Simulation summary

alpha-copper(II) orthovanadate was studied in GW (G0W0@r2SCAN), where its calculated largest gap near EF equals 2.252 eV and its calculated HOMO-LUMO gap equals 2.252 eV. Experimentally, it has a band gap of 2.18 eV (powder, diffuse reflectance).
Ti on the Mg site in wurtzite magnesium telluride (P63mc, no. 186) (sublattice concentration 1/24) was studied in WC, where its calculated largest gap near EF equals 1.806 eV and its calculated HOMO-LUMO gap equals 0.718 eV. In experiments on undoped MgTe (β, wurtzite, P63mc), the band gap is 3.49 eV (direct).
H substituting for O (site 2 of 3) in Ba2WO3F4 (Cc) (1 in 12) was studied in r2SCAN+D3(BJ)-ATM, where its calculated largest gap near EF equals 2.989 eV and its calculated HOMO-LUMO gap equals 1.291 eV.
PH4I (P4/nmm, no. 129) was studied in DSH, where its calculated largest gap near EF equals 5.782 eV and its calculated HOMO-LUMO gap equals 5.782 eV.
Mo3WSe6Te2 (Cm, no. 8) was studied in B3PW91, where its calculated largest gap near EF equals 1.702 eV and its calculated HOMO-LUMO gap equals 1.702 eV.
Ga on the Ti site in potassium silver titanium sulfide K2Ag2TiS4 (C222, no. 21) (sublattice concentration 1/4) was studied in r2SCAN meta-GGA, where its calculated largest gap near EF equals 1.945 eV and its calculated HOMO-LUMO gap equals 0.000 eV.
Within r2SCAN+rVV10, CoCs2S2F (P-3m1, no. 164) is found to have a calculated largest gap near EF of 1.351 eV and a calculated HOMO-LUMO gap of 1.351 eV.
Al5Ga2PAs6 (Cm, no. 8) was studied in HSE06 hybrid DFT, where its calculated largest gap near EF equals 2.030 eV and its calculated HOMO-LUMO gap equals 2.030 eV.
Br on the O site in scheelite hafnium germanate (sublattice concentration 1/16) was studied in r2SCAN meta-GGA, where its calculated largest gap near EF equals 2.293 eV and its calculated HOMO-LUMO gap equals 0.717 eV.
Ni on the P site in Zn2PN3 (Cmc21, no. 36) (25% Ni-doped) was studied in PBEsol+U, where its calculated largest gap near EF equals 1.703 eV and its calculated HOMO-LUMO gap equals 0.000 eV. Measurements on undoped Zn2PN3 (Cmc21) find a band gap of 3.8 eV (powder, 295 K, diffuse reflectance).
Within DD-r2SCANH, a neutral O vacancy defect (next to 3 Sc and 1 Zn) in scandium cadmium zinc oxide Sc4CdZnO8 (F-43m, no. 216) (simulation box of 28 atoms) is found to have a calculated largest gap near EF of 3.878 eV and a calculated HOMO-LUMO gap of 3.878 eV.
Within HSE06 hybrid DFT, Si on the Sb site in Ag3SbTe4 (Pmn21, no. 31) (sublattice concentration 1/4) is found to have a calculated largest gap near EF of 0.853 eV and a calculated HOMO-LUMO gap of 0.000 eV.
the cesium scandium copper telluride CsSc3Cu2Te6 (C2/m, no. 12) was studied in HISS, where its calculated largest gap near EF equals 1.194 eV and its calculated HOMO-LUMO gap equals 1.194 eV.
Within HSE06 hybrid DFT, the neutral S self-interstitial in lanthanum cadmium aluminum sulfide La3CdAlS7 (P63, no. 173) (simulation box of 24 atoms) is found to have a calculated largest gap near EF of 2.576 eV and a calculated HOMO-LUMO gap of 2.576 eV.
Cl substituting for O in Ba2MgMoO6 (Fm-3m) (1 in 24) was studied in DFT-LDA, where its calculated largest gap near EF equals 1.979 eV and its calculated HOMO-LUMO gap equals 0.000 eV. In the lab, undoped Ba2MgMoO6 (Fm-3m) shows a band gap of 2.7 eV (powder, diffuse reflectance).
Within DFT (PBEsol), potassium metaplumbate (Cmc21, no. 36) is found to have a calculated largest gap near EF of 1.407 eV and a calculated HOMO-LUMO gap of 1.407 eV.
Within r2SCAN+D3(BJ), Al on the Cd site (next to 1 S, 2 Se and 1 Te) in Cd6SSe4Te (P1, no. 1) (sublattice concentration 1/18) is found to have a calculated largest gap near EF of 1.101 eV and a calculated HOMO-LUMO gap of 0.000 eV.
Hf on the Nb site in caesium hexachloroniobate(V) (R-3m, no. 166) (sublattice concentration 1/4) was studied in SCAN+rVV10, where its calculated largest gap near EF equals 2.283 eV and its calculated HOMO-LUMO gap equals 0.000 eV.
Within GW (G0W0@r2SCAN), O on the S site (site 2 of 3) in In6TeS3Se2 (P3m1, no. 156) (sublattice concentration 1/9) (remark: doubtful) is found to have a calculated largest gap near EF of 0.767 eV and a calculated HOMO-LUMO gap of 0.767 eV.
RbLuO2 (P63/mmc) was studied in DD-RSH-CAM, where its calculated largest gap near EF equals 6.897 eV and its calculated HOMO-LUMO gap equals 6.897 eV.
Rb2As3 (Fmmm) was studied in AM05, where its calculated largest gap near EF equals 0.433 eV and its calculated HOMO-LUMO gap equals 0.433 eV.
Ir on the Pt site in platinum silver oxide PtAgO2 (C2/m, no. 12) (sublattice concentration 1/6) was studied in HSE06 hybrid DFT (remark: doubtful: the cell isn't fully relaxed), where its calculated largest gap near EF equals 1.046 eV, its calculated HOMO-LUMO gap equals 1.046 eV, its total magnetization of the cell equals 1 μB and its maximum spin magnetic moment on a single atom equals 0.493 μB.
Within HSE06 hybrid DFT, alpha-nickel(II) molybdate is found to have a calculated largest gap near EF of 4.182 eV, a calculated HOMO-LUMO gap of 4.182 eV and a maximum spin magnetic moment on a single atom of 1.744 μB. Measurements on it find a band gap of 2.2 eV and an ordered moment of 1.45 μB (for Ni, 1.5 K, neutron powder diffraction).
Ga on the Zn site (site 2 of 4) in Zn4BeSe3Te2 (Imm2, no. 44) (sublattice concentration 1/12) was studied in MS1, where its calculated largest gap near EF equals 1.094 eV and its calculated HOMO-LUMO gap equals 0.000 eV.